Computed values

monoclinic LuC2 (C2/m) | HSE06 hybrid DFT | calculated energy band gap 0.00 eV [observed: LuC2 (I4/mmm): band gap 0 eV (a metal, no gap)]
LaMn3O4 (Pm-3n) | DFT (PBEsol) | mean atomic volume 11.5 Å³ per atom
rock-salt HfC | PET-OMat-S (machine-learned potential) (remark: without LO-TO splitting) | ω_max(Γ) 365 cm⁻¹
CdBi2O6 (C2/m) | r2SCAN meta-GGA | calculated energy band gap 0.00 eV
trigonal Ga2MnV3C2 (P-3m1), P-3m1 configuration, 17% heteroatomic pairs | optPBE-vdW (remark: doubtful: it includes the strain energy of another functional's geometry) | ΔE relative to the P3m1 configuration 0.239 meV/atom
trigonal ZrP2O6H2 (P-3m1) | r²SCAN+D3(BJ) | Hill shear modulus 28.48 GPa | Hill-averaged Young's modulus 70.69 GPa | c11 189.7 GPa | c12 59.62 GPa | c13 20.27 GPa
Zr4FeIr3 (I4/mmm) | rev-vdW-DF2 | net magnetization 0.20 μB/atom
orthorhombic ZnCu2GeTe4 (Ama2), uniaxial [010] strain of +1.5%, laterally clamped | SG4 | strain energy 1.494 meV/atom | uniaxial stress (+ tensile, − compressive) 1.260 GPa
tetragonal In2SrS4 (I422) | PET-MAD-S 1.6 (machine-learned potential) | mean atomic volume 26.2 Å³ per atom [observed: In2SrS4 (Fddd): volume 25.66 Å³/atom (diffraction)]
YAgCd (C2/m) | DFT (PBEsol) (remark: without LO-TO splitting) | ω_max(Γ) 186 cm⁻¹
monoclinic C7H5N (Pc) | rVV10 | conduction-band effective mass 2.20 m0
InGaPAs (Cm) | DFT (PBEsol) (remark: doubtful: the gap is so narrow that the bands may be crossed or inverted) | calculated minimum vertical band gap 0.135 eV
CsBrF2 (R-3m), on the lattice of RbBrF2 | HSE06 hybrid DFT | calculated energy band gap 4.70 eV
PtCo3Pd (Imm2), on the lattice of FeCo3Pd | HSE06 hybrid DFT | calculated energy band gap 0.00 eV
tetragonal NiCr8 (I4/mmm) | DFT (PBEsol) (remark: without LO-TO splitting) | ω_max(Γ) 344 cm⁻¹
tetragonal MnRb2Br4 (I4/mmm) | MACE-MPA-0 (machine-learned potential) (remark: not the ground state) | formation energy -1.51 eV per atom
Nb2Cu (P63/mmc), at 10 GPa | r2SCAN meta-GGA | relative change in volume ΔV/V0 -4.936 %
orthorhombic GaIn3N2As2 (Pmm2) | OFR2 | DOS within ~0.2 eV of EF 0.152 states/eV per atom
PbMg2S3 (P3m1) | DFT (PBEsol) | mean atomic volume 25.9 Å³ per atom
monoclinic Nb3Ru (P2_1/m) | r2SCAN meta-GGA | formation energy -0.18 eV per atom
monoclinic TiZrHf2N4 (C2/m), uniaxial [100] strain of +2%, laterally clamped | DFT (PBEsol) | calculated energy band gap 0.00 eV
wolframite-type TaGaO4, ε_biax = +1% in the (001) plane | HSE06 hybrid DFT | calculated energy band gap 5.19 eV [observed: unstrained TaGaO4 (P2/c): band gap 4.61 eV (powder, diffuse reflectance)]
Zr3Co3Zn2Hg (Amm2), Amm2 order with 50% unlike pairs | r2SCAN meta-GGA | calculated energy band gap 0.00 eV
trigonal Pb2Au2LaCa (P-3m1) | DFT (PBEsol) | bulk modulus 63 GPa